Simulation summary

ordered In<sub>0.5</sub>Ga<sub>0.5</sub>P (space group #156), biaxial ε<sub>∥</sub> = -1.6%, (0001) plane | PET-OMat-S (machine-learned potential) (remark: without LO-TO splitting) | highest phonon wavenumber at q = 0 (without LO–TO splitting): 345 cm^-1; vs expt.: unstrained In0.5Ga0.5P (alloy, F-43m): highest zone-centre phonon = 372 cm⁻¹ (infrared transmission)